We ran PET-OMat-S (machine-learned potential) on c-BP and found that its V/N is 12 Å^3/atom. Measurements on it find a volume of 11.77 Å³/atom (diffraction).

We ran MACE-MPA-0 (machine-learned potential) on rhombohedral magnesium copper sulfide (Mg₆CuS₇) (R-3m, #166) and found that its formation energy from the elements is -1.2 eV/atom.

We ran PBEsol on Pd and found that its near-Fermi-level density of states (DOS, window half-width ≈ 0.2 eV) is 2.120 states/eV per atom, its average band velocity magnitude at EF is 2.954 10⁵ m/s, its isotropic shear modulus μ (Hill approximation) is 53.07 GPa, its Hill Young's modulus EH is 146.5 GPa, its C11 is 245.0 GPa and its C12 is 182.9 GPa. In experiments on it, the shear modulus is 48.3 GPa, the Young's modulus is 123 GPa (polycrystal, 293 K), the C11 is 222.13 GPa (single crystal, 293 K, ultrasonic) and the C12 is 173.5 GPa (single crystal).

We ran PBEsol on ZrNb2CN2 (I4/mmm) (+1.5% biaxial strain in the (110) plane) and found that its ε⊥ (normal to the (110) plane) is -0.583 %.

We ran LDA on orthorhombic gold copper oxide (AuCuO) (Cmme, #67) (under an applied pressure of 1.5 GPa) and found that its V/N is 14 Å^3/atom.

When trigonal hafnium tin platinum selenide (HfSnPtSe₆) (P3m1, #156) (under uniaxial strain of +2% in the [1-100] direction) is calculated with SevenNet-0+D3(BJ) (machine-learned potential), the V/N is 24 Å^3/atom.

We ran PBE on L12 ScAl3 (Pm-3m) (on the lattice of ScGa3) (remark: doubtful) and found that its average band velocity magnitude at EF is 7.063 10⁵ m/s.

We ran PBEsol on tetragonal lithium copper fluoride (Li₄CuF₅) (I4/mmm, #139) and found that its V/N is 9 Å^3/atom.